[MACE-MPA-0+D3(BJ) (machine-learned potential)] ZrSn2S4Se2 (P3m1), +3% uniaxial strain along [11-20]: V/N = 23.2 Å³/atom
[PET-OMat-S (machine-learned potential)] TiMo5 (Cmmm, no. 65): V/N = 15.7 Å³/atom
[HSE] FrKBrCl (P2/m, no. 10): V/N = 41.6 Å³/atom
[MACE-MPA-0 (machine-learned potential)] CaAg (Cmcm, no. 63): V/N = 27.4 Å³/atom; vs measured: volume 27.22 Å³/atom (diffraction)
[DFT-LDA] K2BiIO6 (Fm-3m, no. 225): V/N = 14.7 Å³/atom
[HSE] Ti8CuAgZn2 (I4/mmm, no. 139): V/N = 16.2 Å³/atom
[rVV10] Sb2Se2Te (Cm, no. 8): V/N = 30.1 Å³/atom; vs measured: Sb2Se2Te (R3m): volume 28.79 Å³/atom (diffraction)
[DFT-LDA] Co2NiAl (P4/mmm): V/N = 10.6 Å³/atom
[DFT-LDA] MgZnGa (I4mm, no. 107): V/N = 16.9 Å³/atom
[DFT-LDA] β-Ga2Se3 (Cc, no. 9): V/N = 23.9 Å³/atom; vs measured: volume 24.56 Å³/atom (diffraction)
[MACE-MPA-0 (machine-learned potential)] Nb3MoCN2 (Immm, no. 71): V/N = 12.0 Å³/atom
[OFR2] ScNbV2P2 (I4mm, no. 107): V/N = 14.5 Å³/atom